Simulation summary

r2SCAN meta-GGA predicts that Hf3Ge2 in No. 127 has a lattice constant a of 7.116 Å and a lattice constant c of 3.702 Å. When Hf3Ge2 (P4/mbm) is measured, a = 7.06, c = 3.72 Å (U3Si2 type). DFT (PBE) predicts that rutile MoO2 in P42/mnm has a lattice constant a of 4.668 Å, a lattice constant c of 3.196 Å, a density of 6.100 g/cm³, a mean distance to the nearest neighbour of 2.012 Å and a shortest distance between two atoms of 2.012 Å. When it is measured, a = 4.847, c = 2.814 Å (diffraction). When MoO2 (P21/c) is measured, the density is 6470 kg/m³, or 6.47 g/cm³ (298 K).